Simulation summary

Fe₄Pt₃Ni₇ in P4/mmm by AM05 => density of states within about 0.4 eV of the Fermi level 1.155 states/eV per atom, spin polarisation near the Fermi level -41.50 %, largest spin moment on one atom 2.705 μB
ZrCuGe in P4/nmm, Pt(Cu) center, substituted fraction x = 1/8 by r2SCAN-L => density of states within about 0.4 eV of the Fermi level 0.400 states/eV per atom
LaScFe₂O₆ in R3, Sc(Fe)⁰ center (site 1 of 2), 40-atom host supercell by r2SCAN+rVV10 => net spin moment of the cell 35 μB, largest spin moment on one atom 4.016 μB
Ta₆AlGe in Pm-3, Pb(Al) center, substituted fraction x = 1/4 by PBEsol => density of states within about 0.4 eV of the Fermi level 1.010 states/eV per atom
B₇N₄P₃ in Cm, atomically thin sheet, thickness of 2 layers by HISS (remark: doubtful) => electron affinity 3.0 eV
V₂Pt₂S₃Se₅ in Cm by HSE06+D3(BJ) => calculated widest gap near the Fermi level 0.428 eV, calculated gap between filled and empty levels 0.428 eV, largest spin moment on one atom 1.230 μB
hexagonal lutetium(III) oxide by HSE06 => volume 13 Å³ per atom [measured: Lu2O3 (I213): volume = 14.02 Å³/atom (diffraction)]
V₅Ir(100) in Cmmm, 6.4 Å thick by r2SCAN => calculated band gap 0.0 eV
Nb₂CoRh in C2/m by HSE12s+SOC (remark: doubtful: it includes the strain energy of another functional's geometry) => energy of mixing from NbRh and NbCo in the Pmma structure 26.06 meV/atom
RbMgIrCl₆(11-20) in P312, 9.4 Å thick by HSE06 => electron affinity 4.8 eV
WReSe₄, atomically thin sheet by SCAN => work function 4.4 eV
Be₁₂Nb in I4/mmm, V(Be)⁰ center (12-fold site), 52-atom host supercell by r2SCAN => density of states within about 0.4 eV of the Fermi level 0.188 states/eV per atom